Computed values

Within PBE, cubic Mo₆NiRh [Pm3̄, #200] (+2% (110) biaxial strain) is found to have an electronic density of states near the Fermi level (within about 0.2 eV) of 1.278 states/eV per atom, an energy relative to the unstrained structure of 12.96 meV atom⁻¹ and a mean in-plane stress σ_∥ (positive = tensile) of 6.935 GPa.
Within r²SCAN, trigonal Mg₂PBr [P3m1, #156] (-3.6% (0001) biaxial strain) is found to have a theoretical E_g^dir of 2.046 eV.
AuCu2Sn [F-43m] was studied in rVV10, where its electronic density of states near the Fermi level (within about 0.2 eV) equals 0.250 states/eV per atom and its avg. Fermi velocity v_F equals 10.05 10⁵ m/s.
cubic Hg₂CuSn [Fm3̄m, #225] was studied in PBE, where its electronic density of states near the Fermi level (within about 0.2 eV) equals 0.481 states/eV per atom, its avg. Fermi velocity v_F equals 11.30 10⁵ m/s, its C11 equals 46.88 GPa, its C12 equals 55.75 GPa, its C44 equals -14.68 GPa and its unscreened plasma energy averaged over polarisation directions equals 8.871 eV.
Within HSE06@PBE, monoclinic ordered Cd₀.₂₅Zn₀.₇₅O [Cm, #8] (+2.25% (001) biaxial strain) is found to have a theoretical VBM–CBM gap of 1.81 eV. Measurements on Cd0.25Zn0.75O (alloy, P63mc) find a band gap of 2.46 eV (film, near-band-edge luminescence).
hexagonal Y₂Co₇B₃ [P6/mmm, #191] was studied in PBE, where its magnetization M equals 0.32 μB/atom. Experiment gives it a saturation moment per atom of 0.11 μB.
monoclinic CdHg₅S₆ [C2, #5] was studied in HSE06@PBE, where its theoretical VBM–CBM gap equals 2.07 eV.
tetragonal AlPO₄ [I4̄, #82] was studied in PBE+D3(BJ) (remark: doubtful), where its hole effective mass m_h* harmonically averaged over directions equals 7.313 m_e.
Within PBEsol, defect chalcopyrite ZnGa₂S₄ is found to have a static dielectric constant κ of 9.3.
Within PBE, cubic Ni₂FeSi [Fm3̄m, #225] (fixed Ru₂FeSi cell) is found to have a theoretical VBM–CBM gap of 0.00 eV.
Within PBEsol, orthorhombic Fe₃NiB₄ [Imm2, #44] (uniaxially strained by -3% along [001]) is found to have a cell volume per atom of 7.7 A^3/atom.
AgCrO2 [R-3m] (on the lattice of NaCrO2) was studied in PBEsol, where its lowest optical phonon frequency at Γ (imaginary shown as negative) equals 53.90 1/cm.
monoclinic ordered PtCoGe₀.₅Si₁.₅ [Pm, #6] was studied in PBEsol, where its a-axis length equals 5.290 Å, its lattice constant b equals 3.447 Å, its c lattice constant equals 5.923 Å, its ρ_calc equals 10.22 g/cc, its mean nearest-neighbour distance equals 2.346 Å and its lattice angle β of the conventional cell equals 90.28 deg.
cubic TlI was studied in LDA, where its cell volume per atom equals 33.4 A^3/atom. When it is measured, the volume is 36.99 Å³/atom (diffraction).
A sheet of Bi2Ga2SeS3Te2 was studied in PBEsol (remark: doubtful), where its valence band maximum below the vacuum level equals 5.13 eV.
tetragonal BaTiO₃ (uniaxially strained by +0.5% along [100]) was studied in HSE06, where its theoretical VBM–CBM gap equals 3.26 eV. When unstrained BaTiO3 (P4mm) is measured, the band gap is 3.1 eV (single crystal).
trigonal Zr₃S₂Se₄ [P3̄m1, #164] was studied in PET-OMAD-S (machine-learned potential) (remark: doubtful: it includes the strain energy of another functional's geometry), where its heat of formation equals -1.43 eV per atom.
orthorhombic ordered In₀.₂₅Al₀.₇₅P₀.₅As₀.₅ [Pmm2, #25] was studied in mBJ, where its theoretical VBM–CBM gap equals 1.85 eV.
Within PBE, tetragonal TiCo₂Al [P4/mmm, #123] is found to have a magnetization M of 0.26 μB/atom. As measured, TiCo2Al (L2_1, Fm-3m) has a saturation moment per atom of 0.175 μB.
L12 Pd3Fe [Pm-3m] was studied in PBEsol, where its magnetization M equals 1.08 μB/atom. When it is measured, the net moment is 1.1 μB/atom (reduced to 0 K, by magnetic induction measurements).
Within LDA, rhombohedral ordered GeTe₀.₅Se₀.₅ [R3m, #160] (-3% (0001) biaxial strain) is found to have a theoretical VBM–CBM gap of 0.00 eV.
Within HSE06@PBE, trigonal ordered Ga₀.₅Al₀.₅N [P3m1, #156] (+0.8% (0001) biaxial strain) is found to have a theoretical VBM–CBM gap of 4.05 eV.
Within PBE, orthorhombic ordered Si₀.₂₅Ge₀.₇₅O₂ [Immm, #71] (at 6 gigapascals) is found to have a theoretical E_g^dir of 2.583 eV.
Within PBE, monoclinic ScYAl₂N₄ [Pm, #6] is found to have a ρ_calc of 3.753 g/cc, a mean nearest-neighbour distance of 1.967 Å, an a-axis length of 5.354 Å, a lattice constant b of 3.409 Å, a c lattice constant of 5.913 Å and a lattice angle β of the conventional cell of 90.15 deg.